DFT results

| Formula | Symmetry | Case | Method | Remark | Result | measured |
|---|---|---|---|---|---|---|
| Ta2Mn | No. 139 | - | PBEsol+DMFT | - | computed band gap 0.00 eV | - |
| Pb3ZrTi2O9 | No. 6 | - | hybrid DFT (HSE06) | - | computed band gap 3.34 eV | - |
| 6H-carborundum | - | +1.5% shear strain between [1-100] and [11-20] | GFN1-xTB (tight binding) | doubtful | mean electron mass 0.61 m_e | unstrained SiC (6H, P63mc): electron mass = 0.69 m_e |
| gallium sesquioxide | No. 60 | - | DFT (LDA) | doubtful: it includes the strain energy of another functional's geometry | energy of formation -2.15 eV/atom | Ga2O3 (C2/m): formation enthalpy = -1089 kJ/mol (298 K, Kubaschewski thermochemical tables) |
| CsLiTeSe | No. 156 | - | MS1 | - | mean electron mass 0.42 m_e | - |
| Ca2Ir4ZnGa3 | P-4m2 | - | hybrid DFT (HSE06) | - | computed band gap 0.00 eV | - |
| Zr2Co2Sn | P4/mbm | +3% uniaxial strain along [001], other dimensions held | DFT (r2SCAN) | - | density of states within about 0.2 eV of the Fermi level 0.845 states/eV per atom; energy relative to the unstrained cell 9.148 meV/atom; uniaxial stress, positive in tension 5.689 GPa | - |
| Hf3ScP2 | P-4m2 | - | DFT-PBEsol | - | computed band gap 0.00 eV | - |
| 3R-indium(II) selenide | - | - | rVV10 | - | energy of formation -0.48 eV/atom | formation enthalpy = -118 kJ/mol, or -0.611 eV per atom (at 298 K) |
| Ca2CuF8 | No. 12 | +2% biaxial strain in the (010) plane | DFT (r2SCAN) | - | volume 13.3 Å³/atom | - |
| W2SnSe4Te2 | No. 156 | - | mBEEF | - | density of states within about 0.2 eV of the Fermi level 0.240 states/eV per atom | - |
| Rb2Al2BiAsH2 | No. 6 | -2.4% uniaxial strain along [010], other dimensions held | DFT (r2SCAN) | doubtful | hole mass (harmonic mean over directions) 0.265 m_e | - |
| ZrTi5S8 | No. 65 | - | DFT (r2SCAN) | - | longest distance from Ti to its first shell of neighbours 2.505 Å | - |
| Ga5AlN3As3 | P3m1 | +1.2% biaxial strain in the (0001) plane | DFT-PBEsol | - | density of states within about 0.4 eV of the Fermi level 0.122 states/eV per atom; energy relative to the unstrained cell 2.691 meV/atom; mean in-plane stress, positive in tension 2.235 GPa | - |
| Ca2TiO3F2 | No. 129 | - | SevenNet-l3i5 (machine-learned potential) | - | energy of formation -3.38 eV/atom | - |
| lithium niobate-type zinc metagermanate | - | -0.8% biaxial strain in the (11-20) plane | DFT-PBEsol | - | onset of strong absorption (10 per μm) 3.557 eV; reflectance at 589 nm 15.56 %; refractive index at 589 nm 2.303; extinction coefficient at 589 nm 0.017; refractive index at 193 nm 2.296; extinction coefficient at 193 nm 0.680 | - |
| hafnium zirconate | No. 65 | - | MS2 | - | volume 12.6 Å³/atom | - |
| LiEuBi | No. 194 | - | LDA (VWN) | - | density of states within about 0.2 eV of the Fermi level 1.826 states/eV per atom; spin polarisation near the Fermi level 98.41 %; largest spin moment on one atom 6.811 μB | - |
| BaHgSi | P63/mmc | - | DFT (r2SCAN) | without LO-TO splitting | top optical phonon 234 cm-1 | - |
| K2PdHg2Cl8 | No. 12 | +3% biaxial strain in the (100) plane, other dimensions held | sX-LDA | - | computed band gap 3.43 eV | - |
| In5GaAs3Sb3 | No. 25 | - | DFT-PBEsol | - | energy of formation -0.12 eV/atom | - |
| W3MoO12 | No. 25 | - | DFT (r2SCAN) | - | volume 14.0 Å³/atom | - |
| LaInCdTeSe2 | No. 6 | - | DD-r²SCANH | - | computed band gap 2.06 eV | - |
| AgCu2GaTe4 | I-42m | - | DFT (r2SCAN) | doubtful: it includes the strain energy of another functional's geometry | energy of formation -0.20 eV/atom | - |